Computed values

crystal, symmetry, system, theory, cell volume per atom [Å³ per atom], expt.
Hf2CoPd9, "P4/mmm, No. 123", -, BEEF-vdW, 16.0, -
alpha-CF4, C2/c, at 0.5 GPa, r2SCAN+D3(BJ), 11.5, CF4 (C2/c) at ambient pressure: volume 13.32 Å³/atom (diffraction)
TaCo6Ge5, Cmmm, -, PET-OMat-S (machine-learned potential), 12.8, -
La2Si2O7 (lanthanum pyrosilicate), "C2/m, No. 12", 10 GPa, rSCAN, 13.2, La2Si2O7 (P-1) at ambient pressure: volume 13.17 Å³/atom (diffraction)